HSE predicts that zinc-site iron (Fe_Zn) (site 1 of 3) in rhombohedral Zn₃TeO₆ (R3) (8.33% Fe substitution) (remark: doubtful) has a calculated widest band gap in the vicinity of the Fermi level of 1.646 eV.
PET-MAD-S 1.6 (machine-learned potential) predicts that o-HfO₂ (100) (Pca2₁) (d_slab = 10.6 Å) has a surface energy of 1.52 J/m².
r²SCAN gives KSnAs (P63mc) an atomic volume of 31.7 Å³/atom. Experiment gives KSnAs (P63mc) a volume of 31.13 Å³/atom (diffraction).
B3LYP gives V substituting for Ti in Ti3MnO8 (P63mc) (1 in 6) (remark: doubtful) a calculated widest band gap in the vicinity of the Fermi level of 2.176 eV.
DFT-LDA predicts that the (11-20) surface of RuIr (P-6m2) (9.5 Å film) has an electron work function of 4.70 eV.
GGA-PBEsol predicts that orthorhombic CdMgSSe (Pmm2) has a lattice parameter a of 4.163 Å, a b lattice parameter of 4.170 Å, a lattice parameter c of 5.826 Å, a density of 4.068 g/cc, a mean distance to the closest neighbouring atom of 2.505 Å and an average bond length from Se to its 4 closest atoms of 2.587 Å.
r²SCAN gives Cd substituting for In in Ir3In (Pm-3m) (1 in 8) a substitution energy of 0.90 eV.
HSE06@PBE predicts that yttrium-site lutetium (Lu_Y) in rhombohedral Al₂YLaO₆ (R32) (1 of 4 replaced) has a calculated widest band gap in the vicinity of the Fermi level of 6.811 eV and a calculated energy gap between occupied and unoccupied states of 6.811 eV.
GGA-PBE gives KHS (P21/m) a calculated energy gap of 3.35 eV.
GGA-PBEsol predicts that a neutral vacancy on the aluminum sublattice (V_Al) (site 2 of 2) in tetragonal Al₃BN₄ (P4̄2m) (+2.4% biaxial (001) strain, 32-atom supercell, elemental reference states) has a formation enthalpy of 7.68 eV.
EAM (force field) predicts that FeMo3 (Fm-3m) has a transverse elastic wave velocity in the polycrystal of 3.284 km s⁻¹ and a θ_D from the mean sound velocity of 445.1 K.
GGA-PBEsol predicts that trigonal GeSi₂ (P3m1) has a heat of formation of 0.02 eV per atom.
GGA-PBE predicts that a neutral vacancy on the germanium sublattice (V_Ge) (site 1 of 4) in triclinic ordered Si₀.₅Ge₀.₅ (P1) (32-atom supercell, Ge-rich conditions) (remark: doubtful: it includes the strain energy of another functional's geometry) has a formation enthalpy of 2.91 eV.
PET-OMAD-S (machine-learned potential) predicts that trigonal GaInNAs (P3m1) has a heat of formation of -0.11 eV per atom.
LAK gives monoclinic Cd₄BeSe₂Te₃ (010) (Cm) (d_slab = 8.6 Å) (remark: doubtful: it includes the strain energy of another functional's geometry) a surface energy of 0.28 J/m².
GGA-PBEsol predicts that monoclinic GaIn₃Sb₃P (Pm) has a density of 5.481 g/cc, a mean distance to the closest neighbouring atom of 2.620 Å, a lattice parameter a of 7.651 Å, a b lattice parameter of 4.425 Å, a lattice parameter c of 7.691 Å and a conventional unit cell angle β of 109.5 °.